- Ag₂HgSnTeS₃ [Cm, #8]: Boltzmann equation in r²SCAN mean relative spectral width of the phonon modes at 300 K from Boltzmann transport theory at the r²SCAN level 9.50 %
- wolframite-type GaTaO₄, temperature: 300, grain: 50, mass of: Ga, mass: 54.9: Boltzmann equation in r²SCAN+U, with Ga's mass set to 54.9 directionally averaged κL at 300 K from the r2SCAN+U phonon BTE with one element's mass altered 9.55 W/m·K, phonon thermal conductivity κph in the best heat-conducting direction at 300 K with the mass of one atomic species altered (Boltzmann transport, r2SCAN with a Hubbard U correction) 11.73 W/m·K, r2SCAN+U BTE phonon thermal conductivity κph in the direction of poorest heat conduction at 300 K, with one element's atomic mass changed 6.92 W/m·K, r²SCAN+U Boltzmann-transport phonon thermal conductivity anisotropy factor (maximum/minimum) at 300 K with one element's atomic mass altered 1.70, isotopically pure κ_lat at 300 K (orientational average, phonon BTE, r²SCAN+U, mass substitution on one element) 9.57 W/m·K, r2SCAN+U BTE mode-averaged phonon linewidth normalized by frequency at 300 K with mass substitution on one element 1.76 %
- VCoB₃ [Cmcm, #63]: DFT-r2SCAN lowest principal value of ρe-ph at 300 K from r2SCAN with any correction for spin-orbit interaction 12.82 μΩ cm
- Ba₃Sc(CO₃)F₇ [Cmcm, #63]: HSE06+D3 ΔHf -3.6 eV per atom
- MgScAlO₄ [R3m, #160]: HSE06, of the electrons alone, at long wavelengths n_max − n_min 0.087, index of refraction 1.803; vs observed: MgScAlO4 (R-3m): refractive index 1.7489 (at 1690 nm, along c, Mueller-matrix ellipsometry)
- Hf₂TiO₆ [C2/c, #15]: DFT-r2SCAN elastic shear modulus 95 GPa, Young's modulus 252 GPa
- BaCu₂Sn₂ [C2/m, #12]: vdW-DF-cx ΔHf -0.4 eV per atom
- Fe₈Zn [I4/mmm, #139]: r²SCAN, for the best-conducting or the mean polarisation (remark: above a zero of ε1 at 2.87 eV that is too damped to count) energy ħω_pl of the lowest plasma resonance (highest-conductivity or mean polarisation) 6.39 eV
- Cu2ZnSiTe2S2 [C2]: DFT-r2SCAN largest eigenvalue of κ_lat (r2SCAN, phonon BTE, T = 300 K) 5.91 W/m·K
- HfTaN₂ [Pbcm, #57]: DFT-r2SCAN vF (rms) 4.82 10⁵ m/s, ħω_p,a 1.82 eV, b-axis plasma frequency 3.58 eV, c-axis plasma frequency 5.41 eV
- Ho₂HgPb₃ [Amm2, #38]: r²SCAN, from the optical spectrum intraband plasma frequency 4.60 eV
- Sr2Al2SiO7 [P21]: DFT-r2SCAN electronic contribution to the dielectric constant from r2SCAN 2.79
- Gd₄TiO₄Se₄ [C2/m, #12]: DFT-r2SCAN elastic shear modulus 42 GPa, Young's modulus 108 GPa
- Ca2Ti3O8 [C2/m]: DD-RSH-CAM calculated smallest vertical gap relative to the band gap Eg, both from DD-RSH-CAM 0.21 eV
- Si2ON2 [Cmc21]: r²SCAN, of the electrons alone, at long wavelengths n_max − n_min 0.104, index of refraction 1.787; vs observed: refractive index 1.85 (sinoite, at 589 nm, greatest principal value)
- Mn₂Pd₃ [I4/mmm, #139], j: 0.4, double counting: fixed, bands: r2scan, kelvin: 600: r²SCAN+DMFT at 600 K with J = 0.4 eV and a fixed double counting, paramagnetic, with an assumed rate for phonons ρ (paramagnetic, DMFT, T = 600 K) 118 μΩ cm, thermopower S (DMFT, PM phase, 600 K) -0.5 μV K⁻¹